* luzonite Cu3AsS4, at p = 1.5 GPa: PET-MAD-S 1.6 (machine-learned potential) atomic volume 17.8 Å^3/atom [experiment: Cu3AsS4 (Pmn21) at ambient pressure: volume = 18.46 Å³/atom (diffraction)]
* C9H5N (P-1), at p = 3 GPa: rVV10 (remark: doubtful) CBM effective mass 3.00 m0
* Ag1 Cu2 (I4/mmm): RPA@r2SCAN formation enthalpy 0.07 eV per atom
* Al1 Ga2 In4 P7 (R3m), [1-100] axis strained uniaxially by +0.5%: HSE06 calculated minimum direct band gap 1.558 eV
* CsYbF3 (Pm-3m): HSE06+BSE median of the energy distribution of optical transitions 13.40 eV
* Ta2Nb3Ag (Cmmm): HSE06 calculated energy gap 0.00 eV
* Al1 Ni3 (Cmmm): HSE03 (remark: doubtful) average v_F 3.552 10⁵ m/s
* L12 TiPt3, [110] axis strained uniaxially by -2%: PBEsol+DMFT maximum PM-phase persistent d-shell moment 0.081 μ_B, largest instantaneous d-shell magnetic moment 1.555 μ_B, mass enhancement m*/m 1.077
* VCr2GaB4 (Pmmm): r²SCAN atomic volume 8.7 Å^3/atom
* Al2 Ir3 Ta1 (P4/mmm), at p = 5 GPa: HSE06 atomic volume 13.8 Å^3/atom
* K2LiScBr6 (P4/mbm): mTASK hole effective mass (harmonic mean over directions) 1.170 m0
* Ga1 O2 Sb1 Se1 (P4mm): r2SCAN0 calculated minimum direct band gap 3.677 eV, median of the energy distribution of optical transitions 6.708 eV
* At1 Cl3 Si1 (Pmn2_1): DD-r2SCANH calculated energy gap 6.59 eV
* Cl (Cmce), +0.75% uniaxial strain along [100]: MGGAC calculated energy gap 3.63 eV
* ordered BaSi0.25Ge0.75 (Cm), [010] axis strained uniaxially by +1.6%: PBEsol density of states N(E) averaged over approximately E_F ± 0.2 eV 0.344 states/eV per atom, E(ε) − E(0) 1.408 meV per atom, applied uniaxial stress (σ > 0 for tension) 0.895 GPa
* 1T-TiS2 (P-3m1): HSE06+D3(BJ) formation enthalpy -1.56 eV per atom [experiment: formation enthalpy = -407.1 kJ/mol, or -1.4064 eV/atom (A (low-temperature solid), 298 K)]
* Cl1 Cs1 O2 (Cmcm): HSE06 cell length a 6.610 Å, lattice constant b 6.912 Å, unit-cell parameter c 8.484 Å, density ρ 3.433 g/cc, avg. NN distance r_NN 1.954 Å, shortest Cs nearest-neighbour distance 3.162 Å
* Ti5WRu4 (P4/mmm): PBEsol formation enthalpy -0.60 eV per atom
* Al9 Mg3 Si5 V1 (P-62m): PBE net magnetic moment μ 0.00 μB/atom
* Al3 Co2 Mn1 (I4/mmm): r²SCAN (remark: doubtful) net magnetic moment μ 0.40 μB/atom
* Be1 Ca1 S4 Zn2 (I-42m): optB86b-vdW (remark: doubtful: it includes the strain energy of another functional's geometry) formation enthalpy -1.23 eV per atom
* As4 Ge1 S1 Te6 (P-3m1): LDA hole effective mass (harmonic mean over directions) 0.272 m0
* Cd1 Pt1 Sn1 (F-43m): r2SCAN+rVV10 density of states N(E) averaged over approximately E_F ± 0.2 eV 0.377 states/eV per atom, average v_F 11.20 10⁵ m/s
* Hg1 K2 Si1 Te4 (I-42m), uniaxial strain ∥ [001]: +1.5%, transverse dimensions constant: PBEsol (remark: doubtful) hole effective mass (harmonic mean over directions) 0.696 m0